Simulation summary

Compound	Space group	Case	Theory	Remark	Top optical phonon [cm⁻¹]	experiment
AuNiZr2	P4mm, No. 99	-	PBEsol	without LO-TO splitting	224	-
CuZr2As4	P-4m2, No. 115	under biaxial strain of +0.75% in the (001) plane	PBEsol	without LO-TO splitting	248	-
B4P2AsSb	P3m1, No. 156	-	GFN1-xTB (tight binding)	without LO-TO splitting	773	-
Mg5SSe3Te	R3m, No. 160	-	SevenNet-l3i5 (machine-learned potential)	without LO-TO splitting	349	-
Al6InN7	R3m, No. 160	+1% uniaxial deformation along [0001], cell otherwise fixed	PBEsol	without LO-TO splitting	843	-
K2BrI	R-3m, No. 166	-	optB88-vdW	without LO-TO splitting	142	-
Sr2SI2	P-3m1, No. 164	-	HSE06+D3	without LO-TO splitting	221	-
Mg3PtPd2	P4/mmm	-	MACE-MPA-0 (machine-learned potential)	doubtful: it relaxed to a cell whose proportions differ from the given one's by over 8%; without LO-TO splitting	283	-
InCdWF6	P312, No. 149	-	r2SCAN	doubtful: the cells may be in different spin or electronic states, so their differences needn't come from the stated change; without LO-TO splitting	609	-
SiGe	P-6m2, No. 187	-	PET-OMat-S (machine-learned potential)	without LO-TO splitting	448	Si0.5Ge0.5 (diamond-type random alloy, Fd-3m): highest zone-centre phonon = 490 cm⁻¹ (film, 300 K, Raman scattering)
CoTe5	P2/m, No. 10	pressure: 3 GPa	PET-OMat-S (machine-learned potential)	without LO-TO splitting	223	-
AgPtTi	I4mm, No. 107	-	HSE06	without LO-TO splitting	245	-